Computed values

At the r2SCAN level, YLuAl2O6 in P-3m1, no. 164 (+2% uniaxial strain along [1-100]) shows a directionally averaged hole effective mass (harmonic mean) of 1.258 mₑ, a strain energy E<sub>s</sub> of 2.444 meV atom⁻¹ and an applied uniaxial stress (σ > 0 for tension) of 3.628 GPa.
According to PBEsol, InAsO4 in C2221 (remark: doubtful: it relaxed to a cell whose proportions differ from the given one's by over 8%) has a theoretical lowest direct bandgap of 2.671 eV.
At the SevenNet-0 (machine-learned potential) level, Ir2Sb5O12 in C2/m shows a frequency of the lowest Γ-point optical mode (negative values denote imaginary frequencies) of 36.32 cm-1.
According to vdW-DF3-opt2, InAl<sub>4</sub>N<sub>2</sub>As<sub>3</sub> in No. 119 has a V/N of 17.9 Å³/atom.
At the PBEsol level, K2Tl3 in I4/mmm shows a theoretical electronic band gap of 0.00 eV.
According to PBEsol, Al<sub>4</sub>ZrHfO<sub>10</sub> in No. 38 has a directionally averaged hole effective mass (harmonic mean) of 1.084 mₑ.
According to LDA, NiNb2S4Se2 in C2/m (+1.2% shear strain between [001] and [010]) has a density of states within about 0.2 eV of the Fermi energy of 0.195 states/eV per atom.
At the r2SCAN level, rutile VO<sub>2</sub> in No. 136 (ε = +3% along [110], all other strain components zero) shows a net magnetic moment μ of 0.33 μB/atom.
According to r²SCAN+D3(BJ), NS<sub>2</sub> in No. 102 has a theoretical lowest direct bandgap of 1.709 eV.
At the PBEsol level, LaIrFeB<sub>2</sub> in No. 119 shows a density of states within about 0.2 eV of the Fermi energy of 0.460 states/eV per atom.
At the MACE-MPA-0 (machine-learned potential) level, RbTe in No. 55 shows a V/N of 43.0 Å³/atom.
According to LDA+U, CsCrSb<sub>2</sub>S<sub>7</sub> in No. 5 has a highest spin moment of any atom of 3.144 Bohr magnetons.
At the BLYP level, ZrMnIr in Imma (remark: doubtful: it includes the strain energy of another functional's geometry) shows a formation energy per atom of -0.60 eV atom⁻¹.
According to PBEsol, In<sub>2</sub>AlN<sub>2</sub>As in No. 156 ((0001) biaxial strain, ε = -2%) has an avg. in-plane stress (+ = tension) of -3.822 GPa.
At the r2SCAN level, La2WO6 in Pmn21 (-1.5% biaxial strain in the (001) plane) shows a unit cell dimension a of 16.33 Å, a b of 8.755 Å, a unit-cell parameter c of 5.609 Å, a crystallographic density D<sub>x</sub> of 6.928 g/cc, an avg. NN distance r<sub>NN</sub> of 2.017 Å and a minimum first-shell distance around O of 1.772 Å. Measurements on La2WO6 (Pmn21) find a = 16.555, b = 8.886, c = 5.521 Å (298 K, diffraction, on the paper's own axes).
At the r2SCAN level, La<sub>2</sub>NiCu in No. 38 shows a density of states within about 0.2 eV of the Fermi energy of 0.937 states/eV per atom and an average Fermi velocity of 3.331 10⁵ m/s.
At the LDA+SOC level, BaFeNiP<sub>2</sub> in No. 22 shows a density of states within about 0.4 eV of the Fermi energy of 0.741 states/eV per atom, a highest spin moment of any atom of 0.856 Bohr magnetons and a max. abs. orbital moment on a single atom of 0.001 Bohr magnetons.
At the rev-vdW-DF2 level, ZrTeS<sub>2</sub> in No. 6 ((001) biaxial strain, ε = +2%) shows a V/N of 24.2 Å³/atom.
According to PET-OMAD-S (machine-learned potential), ordered ScSe<sub>0.2</sub>S<sub>0.8</sub> in No. 71 (remark: without LO-TO splitting) has a maximum zone-center phonon frequency (no LO-TO splitting) of 333 cm-1.
At the r2SCAN level, Cu4Zn3 in Immm (at 2.5 GPa) shows a unit cell dimension a of 2.636 Å, a b of 3.494 Å, a unit-cell parameter c of 18.36 Å, a crystallographic density D<sub>x</sub> of 8.841 g/cc, an avg. NN distance r<sub>NN</sub> of 2.541 Å and a minimum first-shell distance around Zn of 2.530 Å.
At the BEEF-vdW level, CaCd2O3 in Cmmm (remark: doubtful: it includes the strain energy of another functional's geometry) shows a formation energy per atom of -1.43 eV atom⁻¹.
According to HSE06+D3(BJ), C6H12N2S4 in P-1 (at 4 GPa) has a theoretical electronic band gap of 0.89 eV.
According to PBEsol, palmierite-type Ba<sub>3</sub>Nb<sub>2</sub>O<sub>8</sub> ((0001) biaxial strain, ε = -1%) has a CBM effective mass of 0.43 mₑ.
According to DD-RSH-CAM, C<sub>2</sub>F<sub>6</sub>S in No. 11 has a theoretical electronic band gap of 9.36 eV.